[PBE] antiperovskite Cr3AsN: largest atomic moment = 1.65 μB, magnetisation = 0.13 T, size of the spin polarisation at Fermi level = 3 %
[PBE] cubic Laves phase GdFe2: net magnetic moment = 1.21 μB/atom; vs experiment: saturation moment per atom = 1.12 μB (C15)
[r2SCAN+rVV10] Ba2Cu2NiS4 (Fddd): density = 5.13 g/cm³, energy above competing phases = 276 meV/atom, cohesive energy = 4.34 eV/atom, states at Fermi level = 0.55 per eV per atom
[r2SCAN+rVV10] MgNb2N (P63/mmc): volume = 15.4 Å³/atom
[r2SCAN+rVV10] Sr(OH)F·2H2O (Cmc21): density = 3.03 g/cm³, cohesive energy = 4.06 eV/atom
[r2SCAN] Tl2HgGeS4 (Pmn2_1): volume = 29.2 Å³/atom
[PBE] Ba4LaSbSe4 (P4/nmm): density = 5.12 g/cm³, energy above competing phases = 13 meV/atom, cohesive energy = 4.40 eV/atom, states at Fermi level = 0.01 per eV per atom
[r2SCAN+U] Mn2CrWO6 (P1): net magnetic moment = 0.00 μB/atom
[PBEsol+DMFT at 600 K, paramagnetic] CaLa3Ni4O12 (P-42m), double counting: following, kelvin: 600: paramagnet's gap by DMFT = 0.0 eV, mass enhancement by DMFT = 2.0, electronic heat capacity coefficient γ by DMFT, per formula unit = 25.6 mJ/(mol K²), paramagnet's largest lasting local moment along one axis by DMFT = 0.4 μB, largest instantaneous local moment along one axis by DMFT = 1.29 μB
[r2SCAN+rVV10] Cu(OH)Cl (P2_1): formation energy = -0.88 eV/atom
[r2SCAN] Mg4Pt3H2 (I4/mmm): volume = 13.1 Å³/atom
[r2SCAN] KNaOs2O6 (Imma): volume = 13.5 Å³/atom
[PBEsol+DMFT at 600 K, paramagnetic] Ca3ZnCoO6 (R-3c), double counting: following, kelvin: 600: gap of the paramagnet by DMFT = 0.6 eV, paramagnet's largest lasting local moment along one axis by DMFT = 1.0 μB, largest instantaneous local moment along one axis by DMFT = 1.54 μB
[r2SCAN] La2Mn2O7 (Cmc2_1): volume = 11.8 Å³/atom
[r2SCAN+rVV10] eta-carbide W3Ni3C: density = 14.84 g/cm³, energy above competing phases = 76 meV/atom, cohesive energy = 6.83 eV/atom, states at Fermi level = 0.87 per eV per atom
[r2SCAN] fcc ErH3: formation energy = -0.63 eV/atom; vs experiment: ErH3 (P-3c1): formation enthalpy = -0.629 eV/atom (298 K)
[r2SCAN+rVV10] CsScCl3 (P6_3/mmc): theoretical band gap = 0.07 eV
[PBE] NdMgAg2 (Fm-3m): volume = 22.9 Å³/atom
[r2SCAN+U] Na4FeO2F3 (R-3m): density = 3.47 g/cm³, energy above competing phases = 32 meV/atom
[r2SCAN] Gd2MgPd2 (P4/mbm): volume = 22.7 Å³/atom
[r2SCAN+U] NiCoF5 (C2): largest atomic moment = 3.05 μB, magnetisation = 0.00 T, lead of parallel spins over the best other order = -63 meV per magnetic atom
[r2SCAN] Ca2LuNbO6 (P2_1/c): density = 5.77 g/cm³, energy above competing phases = -5 meV/atom, cohesive energy = 6.60 eV/atom
[r2SCAN] LaAl2Ge2 (I4/mmm): volume = 20.6 Å³/atom; vs experiment: LaAl2Ge2 (P-3m1): volume = 22.43 Å³/atom (diffraction)
[r2SCAN] Ba3Hf3O6(BO3)2 (P-62m): volume = 14.3 Å³/atom